Computed values

Calculations on ZnAlBTe4 [I-4] with HSE06 (remark: doubtful) yield an electron band mass of 0.20 mₑ. Calculations on bismuth oxyselenide (Bi2O2Se) [I4/mmm] (+1% uniaxial strain parallel to [001]) with PET-MAD-S 1.6 (machine-learned potential) yield a mean atomic volume of 18.7 A^3/atom. As measured, unstrained Bi2O2Se (I4/mmm) has a volume of 18.49 Å³/atom (diffraction).